Computed values

Q: What does DFT (PBEsol) give for rhombohedral americium monophosphide (space group R-3m) (remark: not the ground state)?
A: The mass density is 10.25 g/cm³, the average distance from each atom to its closest neighbor is 2.811 Å, the a-axis length is 3.984 Å and the mean P-site bond distance (CN = 6) is 2.811 Å.

Task: estimate the r2SCAN meta-GGA result for hexagonal Pt5 Ta1 (space group P-62m).
Answer: mass density 20.56 g/cm³, average distance from each atom to its closest neighbor 2.794 Å, a-axis length 4.867 Å, lattice constant c 4.552 Å and mean Pt-site bond distance (CN = 12) 2.802 Å

Q: What does DFT (PBEsol) give for tetragonal As2 Cu1 Mn1 Y1 (space group I-4m2) (remark: not the ground state)?
A: The mass density is 7.011 g/cm³, the average distance from each atom to its closest neighbor is 2.547 Å, the a-axis length is 3.847 Å, the lattice constant c is 11.43 Å and the mean As-site bond distance (CN = 5) is 2.492 Å.

Q: What does r2SCAN meta-GGA give for orthorhombic Al2 Mo3 Nb3 (space group Immm)?
A: The mass density is 7.873 g/cm³, the average distance from each atom to its closest neighbor is 2.716 Å, the a-axis length is 3.303 Å, the length of lattice vector b is 4.428 Å, the lattice constant c is 17.89 Å and the mean Al-site bond distance (CN = 14) is 2.927 Å.

Q: What does r2SCAN meta-GGA give for monoclinic Co1 Fe1 Pd4 (space group P21/m)?
A: The mass density is 10.66 g/cm³, the average distance from each atom to its closest neighbor is 2.639 Å, the a-axis length is 4.704 Å, the length of lattice vector b is 5.407 Å, the lattice constant c is 6.620 Å and the conventional unit cell angle β is 91.22 degrees.

Q: What does r²SCAN+rVV10 give for monoclinic Bi3 S3 Sc1 Te3 (space group Pm)?
A: The mass density is 6.480 g/cm³, the average distance from each atom to its closest neighbor is 2.792 Å, the a-axis length is 7.238 Å, the length of lattice vector b is 4.096 Å, the lattice constant c is 10.25 Å and the conventional unit cell angle β is 104.0 degrees.

Q: What does r2SCAN meta-GGA give for orthorhombic Ag1 Au4 Sb1 (space group Cmmm)?
A: The mass density is 14.92 g/cm³, the average distance from each atom to its closest neighbor is 2.891 Å, the a-axis length is 5.038 Å, the length of lattice vector b is 9.074 Å, the lattice constant c is 4.955 Å and the mean Sb-site bond distance (CN = 14) is 3.119 Å.

Task: estimate the r2SCAN meta-GGA result for hexagonal C1 Co1 Ga1 Mo1 (space group P-6m2).
Answer: mass density 8.333 g/cm³, average distance from each atom to its closest neighbor 2.150 Å, a-axis length 2.990 Å, lattice constant c 12.18 Å and shortest interatomic distance involving Mo 2.127 Å

Q: What does r2SCAN meta-GGA give for cubic double perovskite barium zinc tungstate?
A: The mass density is 7.640 g/cm³, the average distance from each atom to its closest neighbor is 2.143 Å, the a-axis length is 8.138 Å and the mean Ba-site bond distance (CN = 12) is 2.879 Å.
Experiment gives it a = 8.118 Å (powder XRD).

Q: What does HSE06 hybrid DFT give for Cu2SrGeS4 (space group I-42m)?
A: The mass density is 4.181 g/cm³, the average distance from each atom to its closest neighbor is 2.353 Å, the a-axis length is 6.307 Å, the lattice constant c is 8.298 Å and the mean Sr-site bond distance (CN = 4) is 2.980 Å.
As measured, Cu2SrGeS4 (trigonal) has a density of 4.12 g/cm³ (calculated from X-ray cell).

Q: What does rev-vdW-DF2 give for Mo2Pt2Se5Te3 (space group Pm)?
A: The mass density is 8.298 g/cm³, the average distance from each atom to its closest neighbor is 2.566 Å, the a-axis length is 6.096 Å, the length of lattice vector b is 3.584 Å, the lattice constant c is 12.45 Å and the conventional unit cell angle β is 90.75 degrees.

Q: What does DFT (PBEsol) give for orthorhombic Ag1 Co3 Fe1 (space group Cmcm)?
A: The mass density is 9.541 g/cm³, the average distance from each atom to its closest neighbor is 2.470 Å, the a-axis length is 3.702 Å, the length of lattice vector b is 17.32 Å, the lattice constant c is 3.696 Å and the mean Co-site bond distance (CN = 12) is 2.545 Å.

Q: What does r2SCAN meta-GGA give for monoclinic Co1 Ge4 Pt3 (space group Pm)?
A: The mass density is 12.54 g/cm³, the average distance from each atom to its closest neighbor is 2.428 Å, the a-axis length is 5.561 Å, the length of lattice vector b is 3.640 Å, the lattice constant c is 6.113 Å and the conventional unit cell angle β is 90.16 degrees.

Q: What does DFT (PBEsol) give for rhombohedral Bi1 Li2 Se6 Ta1 (space group R-3)?
A: The mass density is 6.367 g/cm³, the average distance from each atom to its closest neighbor is 2.578 Å, the a-axis length is 6.843 Å and the mean Li-site bond distance (CN = 6) is 2.644 Å.

Task: estimate the r2SCAN meta-GGA result for monoclinic O12 Re1 W3 (space group Cm).
Answer: mass density 6.998 g/cm³, average distance from each atom to its closest neighbor 1.823 Å, a-axis length 10.72 Å, length of lattice vector b 10.72 Å, lattice constant c 3.839 Å and conventional unit cell angle β 90.05 degrees

Task: estimate the r2SCAN meta-GGA result for monoclinic Cu4 S1 Se1 Si2 Te4 (space group Cm).
Answer: mass density 5.487 g/cm³, average distance from each atom to its closest neighbor 2.401 Å, a-axis length 6.961 Å, length of lattice vector b 12.20 Å, lattice constant c 6.958 Å and conventional unit cell angle β 107.4 degrees